Calculated properties

* ZrLi2O3 [Cmmm]: HSEsol calculated direct gap Eg,dir 5.747 eV; vs experimental value: ZrLi2O3 (C2/c): smallest direct gap 5.5 eV (powder, UV-vis diffuse reflectance)
* stannite Cu2CdSnSe4 [I-42m], Mn substituting for Sn, 1 in 4: HSE06 (remark: doubtful: it includes the strain energy of another functional's geometry) substitution energy 0.56 eV
* RuAl2 [Fddd], (010) surface, 12.0 Å film: HSE06 (remark: doubtful) E_vac − EF 4.81 eV
* FePd3Ni2 [P2/m]: HSE12 (remark: doubtful: it relaxed to a cell whose proportions differ from the given one's by over 8%) V/N 13.9 Å^3/atom
* Mo2WTa3 (101) surface [P4/mmm], film 9.1 angstroms in thickness: rev-vdW-DF2 E_vac − EF 4.10 eV
* Rh3Cr (311) surface [Pm-3m], film 4.5 angstroms in thickness: PBEsol+SOC (remark: doubtful) magnetic moment per atom 0.12 Bohr magnetons per atom
* Co2Fe3 [I4/mmm], Co_Fe× defect (next to 8 Co), supercell size: 25 atoms, chemical potential limit: Fe-rich: SevenNet-l3i5 (machine-learned potential) formation enthalpy 1.28 eV
* Zn4Cd3Se7 [R3], Vac_Cd× defect, 42 atoms per supercell: LDA calculated widest DOS gap near the Fermi level EF 0.754 eV, calculated gap between the highest occupied and lowest unoccupied levels 0.000 eV
* ordered In0.5Ga0.5Se [P-1]: PBEsol volumetric mass density 5.532 g/cc, avg. NN distance rNN 2.572 Å, lattice parameter a 6.200 Å, b 6.265 Å, cell length c 6.812 Å, average nearest-neighbor distance around Ga (CN = 4) 2.433 Å
* W4CrSc [Cm]: r2SCAN near-Fermi-level density of states (DOS, window half-width ≈ 0.4 eV) 0.712 states/eV per atom, energy of mixing ΔE_mix (reference states: ScCr5 and ScW5, both in space group C2/m) 0.796 meV per atom
* PbSn3Ti12 [Imm2]: HSE06 (remark: doubtful: it includes the strain energy of another functional's geometry) E_f -0.26 eV atom⁻¹
* Cd5ZnSe5Te [Pmm2], Sb substituting for Cd (site 5 of 5), 1 in 10: WC (remark: doubtful: it includes the strain energy of another functional's geometry) substitution energy 2.30 eV
* InPt2ScSr [I-4m2], Vac_Sc× defect, 25-site supercell, all Δμ = 0 relative to the elemental phases: r2SCAN formation enthalpy 2.07 eV
* GaNiPdMn (100) surface [I-4m2], film 5.7 angstroms in thickness: PBEsol magnetic moment per atom 1.07 Bohr magnetons per atom
* TiSi [Cmcm]: PBEsol near-Fermi-level density of states (DOS, window half-width ≈ 0.2 eV) 0.376 states/eV per atom, ⟨vF⟩ 3.369 10⁵ m/s
* K2ZnPo2 [Ibam], neutral Zn vacancy, 30-atom cell: r2SCAN calculated widest DOS gap near the Fermi level EF 0.663 eV, calculated gap between the highest occupied and lowest unoccupied levels 0.625 eV